DFT results

We ran r2SCAN on Hf2SnSiO8 (I-4m2) (under biaxial strain of -3% in the (110) plane) and found that its atomic volume is 11.6 Å³ per atom.
When Fe3Ga (Pm-3m) is measured, the volume is 12.45 Å³/atom (diffraction). We ran revPBE on D03 Fe3Ga (Fm-3m) (FM) and found that its atomic volume is 12.4 Å³ per atom.